GFN1-xTB (tight binding) predicts that ordered W0.5Mo0.5S1.75Se0.25 (P3m1, no. 156) ((0001) biaxial strain, ε = -2%) (remark: doubtful: it relaxed to a cell whose proportions differ from the given one's by over 8%) has a harmonic average of the effective mass of holes over crystal directions of 1.208 m_e, an E_strain of 9.424 meV/atom and an avg. in-plane stress (+ = tension) of -4.480 GPa.
DFT-LDA predicts that LiSbO2 (P3m1, no. 156) (at 2 GPa) (remark: doubtful) has a harmonic average of the effective mass of holes over crystal directions of 0.123 m_e.
r2SCAN+D3(BJ) predicts that TaNb2VO10 (Pm) (-1.5% uniaxial strain along [100]) (remark: doubtful) has a harmonic average of the effective mass of holes over crystal directions of 2.231 m_e.
GGA-PBE gives ordered W0.5Mo0.5SSe (P-6m2, no. 187) (uniaxial strain ε = -1% along [1-100]) a harmonic average of the effective mass of holes over crystal directions of 0.773 m_e.
DFT-LDA gives La2ZnTiO6 (R-3, no. 148) (remark: doubtful) a harmonic average of the effective mass of holes over crystal directions of 0.921 m_e.
GGA-PBEsol predicts that Pd3Nb2Se8 (Pbam) (at 1.5 GPa) (remark: doubtful) has a harmonic average of the effective mass of holes over crystal directions of 0.629 m_e.
revPBE predicts that Mg2CdZn3O6 (Cm) (remark: doubtful) has a harmonic average of the effective mass of holes over crystal directions of 0.768 m_e.
GGA-PBEsol gives SiO2 (P6222) (+0.75% shear strain between [1-100] and [11-20]) (remark: doubtful) a harmonic average of the effective mass of holes over crystal directions of 2.974 m_e.
GGA-PBE gives Mg7CdO8 (P2/m) (remark: doubtful) a harmonic average of the effective mass of holes over crystal directions of 1.327 m_e.
BLYP predicts that ScTaPd2Ge2 (R3m, no. 160) (remark: doubtful) has a harmonic average of the effective mass of holes over crystal directions of 0.821 m_e.
PBE+D3(BJ) gives SnPtS4 (C2/m) (remark: doubtful) a harmonic average of the effective mass of holes over crystal directions of 0.590 m_e.
GLLB-SC gives ordered Cd0.75Zn0.25S0.25Se0.75 (Cm, no. 8) a harmonic average of the effective mass of holes over crystal directions of 0.330 m_e.
AM05 gives Au2O3 (Fdd2, no. 43) (uniaxial strain ε = +1.6% along [001]) a harmonic average of the effective mass of holes over crystal directions of 2.254 m_e, an E_strain of 0.450 meV/atom and a uniaxial stress σ (positive in tension) of 0.710 GPa.
r²SCAN predicts that LuGaO3 (C2/m) has a harmonic average of the effective mass of holes over crystal directions of 1.288 m_e.
GGA-PBEsol predicts that Zr3Si3N8 (R3) has a harmonic average of the effective mass of holes over crystal directions of 1.501 m_e.
r2SCAN+D3(BJ) predicts that K2CuAs (Cmcm, no. 63) has a harmonic average of the effective mass of holes over crystal directions of 1.773 m_e.
rev-vdW-DF2 predicts that Mo4S5Se3 (P3m1) (-2% biaxial strain in the (0001) plane) has a harmonic average of the effective mass of holes over crystal directions of 1.839 m_e, an E_strain of 12.59 meV/atom and an avg. in-plane stress (+ = tension) of -5.359 GPa.
RPBE gives RbCdF3 (Pm-3m, no. 221) (remark: doubtful) a harmonic average of the effective mass of holes over crystal directions of 1.043 m_e.
DFT-LDA predicts that Ge2SiN4 (Cc, no. 9) ([010] axis strained by -3%, remaining dimensions unchanged) (remark: doubtful) has a harmonic average of the effective mass of holes over crystal directions of 1.297 m_e.
GGA-PBE gives La4N2O3 (Pnnm, no. 58) a harmonic average of the effective mass of holes over crystal directions of 1.783 m_e, a modulus of rigidity (Hill average) of 26.69 GPa and an E_VRH of 73.40 GPa.
r²SCAN predicts that AlBN2 (Amm2, no. 38) (at 1 GPa) has a harmonic average of the effective mass of holes over crystal directions of 1.712 m_e.
SCAN predicts that K3TaO8 (I-42m, no. 121) ((001) biaxial strain, ε∥ = +1.6%, ε⊥ = 0) has a harmonic average of the effective mass of holes over crystal directions of 4.153 m_e.
GFN1-xTB (tight binding) gives a nanosheet of B2PN a harmonic average of the effective mass of holes over crystal directions of 0.333 m_e.
revPBE predicts that PbSrZr2O6 (I-42m, no. 121) has a harmonic average of the effective mass of holes over crystal directions of 1.905 m_e.
MS2 gives BaSrHf2O6 (Imm2) (remark: doubtful) a harmonic average of the effective mass of holes over crystal directions of 1.969 m_e.
r²SCAN gives Cd5ZnSSe5 (Cm, no. 8) (uniaxial strain ε = +2.4% along [010]) a harmonic average of the effective mass of holes over crystal directions of 0.284 m_e, an E_strain of 2.125 meV/atom and a uniaxial stress σ (positive in tension) of 1.105 GPa.
GGA-PBE predicts that NaAsSeTe (P3m1, no. 156) has a harmonic average of the effective mass of holes over crystal directions of 0.213 m_e.
GGA-PBEsol predicts that KFeSe2 (C2/c, no. 15) ((001) biaxial strain, ε = -0.75%) (remark: doubtful: the gap is so narrow that the bands may be inverted) has a harmonic average of the effective mass of holes over crystal directions of 0.947 m_e.
GLLB-SC gives wurtzite ZnS (P63mc) (+1.5% uniaxial strain along [1-100]) a harmonic average of the effective mass of holes over crystal directions of 0.569 m_e. As measured, unstrained ZnS (P63mc) has a hole mass of 1.4 m_e (along c, top).
GGA-PBEsol predicts that In2GaP3 (P3m1) (+1.5% biaxial strain in the (0001) plane) has a harmonic average of the effective mass of holes over crystal directions of 0.194 m_e, an E_strain of 4.607 meV/atom and an avg. in-plane stress (+ = tension) of 2.097 GPa.
r²SCAN gives YLuTaNbO8 (P2, no. 3) a harmonic average of the effective mass of holes over crystal directions of 1.793 m_e.
WC predicts that BaSrSnTiO6 (Pmmm) has a harmonic average of the effective mass of holes over crystal directions of 1.116 m_e.